Calculated properties

When monoclinic W3Ni2 [C2/m, monoclinic] is calculated with DFT-HSE06, the calculated band gap is 0.00 eV.

When trigonal ordered LiSe0.75S0.25 [P3m1, trigonal] ([0001], [11-20] shear strain component = +1.8%) is calculated with DD-r2SCANH, the calculated band gap is 1.67 eV.

We ran DFT-HSE06 on Ca2Sn3Al [P1] and found that its calculated band gap is 0.00 eV.

When monoclinic In3TeS2 [C2/m, monoclinic] is calculated with HSE06+D3(BJ), the calculated band gap is 1.45 eV.

We ran DD-r2SCANH on trigonal Cs2TeO3 [P321, trigonal] and found that its calculated band gap is 6.38 eV.

We ran DD-r2SCANH on triclinic CaIn2PbI5Br [P1, triclinic] and found that its calculated band gap is 3.93 eV.

We ran DFT-r2SCAN on Sc2Co3Al [R-3m] and found that its calculated band gap is 0.00 eV.

We ran DFT-HSE06 on orthorhombic TaNi2 [Cmmm, orthorhombic] and found that its calculated band gap is 0.00 eV.

We ran vdW-DF3-opt1 on TiTa2Nb3C3 [R3] and found that its calculated band gap is 0.00 eV.

When InAl3N4 [Pmm2] is calculated with DFT-HSE06, the calculated band gap is 3.24 eV.

When orthorhombic Cd2ZrO4 [Imma, orthorhombic] (lattice fixed to that of Mg2ZrO4) is calculated with vdW-DF, the calculated band gap is 2.10 eV.

When rhombohedral BeZn4S3Te2 [R3m, rhombohedral] is calculated with DFT-HSE06, the calculated band gap is 1.39 eV.

When monoclinic MgZn5CdTe7 [Cm, monoclinic] is calculated with LMBJ, the calculated band gap is 2.30 eV.

When orthorhombic HfW2TiO8 [Cmmm, orthorhombic] (lattice fixed to that of HfZr2TiO8) is calculated with DFT-HSE06, the calculated band gap is 0.00 eV.

When VIrPd [P63/mmc] (on the lattice of VIrCo) is calculated with DFT-HSE06, the calculated band gap is 0.00 eV.

When orthorhombic Ba2ZnO3 [Pnma, orthorhombic] (lattice fixed to that of Sr2ZnO3) is calculated with DFT-PBEsol, the calculated band gap is 2.48 eV.

We ran r2SCAN+rVV10 on monoclinic ordered Zn0.5Cd0.5O2 [P2_1/c, monoclinic] and found that its calculated band gap is 2.41 eV.

When rhombohedral ZrSe2 [R-3m, rhombohedral] is calculated with GW (G₀W₀@HSE06), the calculated band gap is 1.24 eV. In the lab, ZrSe2 (P-3m1) shows a band gap of 1.18 eV.

When trigonal silver dicyanamide (AgC2N3) (ε_[1-100] = +1%, uniaxial) is calculated with LC-ωPBE+SOC, the calculated band gap is 9.56 eV.

When TiZr2V [F-43m] (on the lattice of TiNb2V) is calculated with OFR2, the calculated band gap is 0.00 eV.

When B20 CoSi [P213] (-2.4% uniaxial strain along [110]) is calculated with DFT-HSE06, the calculated band gap is 0.00 eV.

When monoclinic ZnN6 [P2_1/c, monoclinic] (+2% biaxial (001) strain at constant perpendicular cell length) is calculated with r2SCAN+D3(BJ)-ATM, the calculated band gap is 3.92 eV.

We ran DFT (LDA) on tetragonal CuGaAl [I4mm, tetragonal] and found that its calculated band gap is 0.00 eV.

When tetragonal LaRu2SiAs [I4mm, tetragonal] (+1% biaxial (001) strain at constant perpendicular cell length) is calculated with MS-B86bl, the calculated band gap is 0.00 eV.

We ran DFT (LDA) on monoclinic In3GaS4Te2 [Cm, monoclinic] and found that its calculated band gap is 1.41 eV.

We ran r2SCAN+D4 on Ba3Ca4O7 [Immm] and found that its calculated band gap is 2.72 eV.

We ran DD-PBE0 on triclinic Bi3SbGe2O10 [P1, triclinic] and found that its calculated band gap is 3.99 eV.

We ran AM05 on monoclinic NaAuSrSe2 [P2/c, monoclinic] and found that its calculated band gap is 2.00 eV.

We ran HISS+SOC on Cs5RbAu2Br4 [C2] and found that its calculated band gap is 3.71 eV.

We ran DFT-PBEsol on tetragonal Y2TaNbSi2 [P-4m2, tetragonal] and found that its calculated band gap is 0.00 eV.

We ran DFT-HSE06 on hexagonal HfZrCS [P-6m2, hexagonal] and found that its calculated band gap is 0.00 eV.

When orthorhombic La2PdIrIn4 [Amm2, orthorhombic] is calculated with vdW-DF-cx, the calculated band gap is 0.00 eV.